## Mn3FeCr8O16 in Cm
r2SCAN+U shifted to the HSE06 gap results
refractive index at 589 nm (at 35° from a): 2.21
refractive index at 589 nm (at 55° from c): 2.23
refractive index at 589 nm (along b): 2.23

## Li2CdGeBr6 in R3
r2SCAN+rVV10 shifted to the HSE06 gap results
refractive index at 589 nm (across c): 2.23
refractive index at 589 nm (along c): 2.22

## Fr2VOF4·H2O in C2/c
r2SCAN+U shifted to the HSE06 gap results
refractive index at 589 nm (at 37° from a): 1.56
refractive index at 589 nm (at 39° from c): 1.59
refractive index at 589 nm (along b): 1.69

## Cs2ReClF5 in I4mm
r2SCAN shifted to the HSE06 gap results
refractive index at 589 nm (across c): 1.56
refractive index at 589 nm (along c): 1.61

## NiSO4 in Cmcm
r2SCAN+U shifted to the HSE06 gap results
refractive index at 589 nm (along a): 1.74
refractive index at 589 nm (along b): 1.75
refractive index at 589 nm (along c): 1.77
measured: refractive index 1.695 (powder, at 589 nm, least principal value, grain immersion in white light)

## LiNiIrF6 in P42nm
r2SCAN+U shifted to the HSE06 gap results
refractive index at 589 nm (across c): 1.64
refractive index at 589 nm (along c): 1.68

## C3H6N8 in P-1
r2SCAN+rVV10 shifted to the HSE06 gap results
refractive index at 589 nm (at 33° from b): 1.54
refractive index at 589 nm (at 5° from a): 1.92
refractive index at 589 nm (at 25° from c): 2.00

## Rb2KMnF6 in I4/m
r2SCAN+U shifted to the HSE06 gap results
refractive index at 589 nm (across c): 1.48
refractive index at 589 nm (along c): 1.43

## C12H12Br2CdN4O6 in Fdd2
r2SCAN+rVV10 shifted to the HSE06 gap results
refractive index at 589 nm (along a): 1.91
refractive index at 589 nm (along b): 2.25
refractive index at 589 nm (along c): 1.79

## Rb2CeSnSe4 in P2/m
r2SCAN+rVV10 shifted to the HSE06 gap results
refractive index at 589 nm (at 8° from a): 2.54
refractive index at 589 nm (nearly perpendicular to the ab plane): 2.63
refractive index at 589 nm (along b): 3.03

## C7H16B9N in Cc
r2SCAN+rVV10 shifted to the HSE06 gap results
refractive index at 589 nm (at 36° from c): 1.76
refractive index at 589 nm (at 27° from a): 1.89
refractive index at 589 nm (along b): 2.05

## Sr2TaN3 in Cmcm
r2SCAN shifted to the HSE06 gap results
refractive index at 589 nm (along a): 2.57
refractive index at 589 nm (along b): 2.55
refractive index at 589 nm (along c): 2.84